K3Yb(SO4)3 (Cc): calculated and measured properties

Volume. Calculations give 15.17 Å³/atom with r2SCAN. Measurements give 14.90 Å³/atom (diffraction).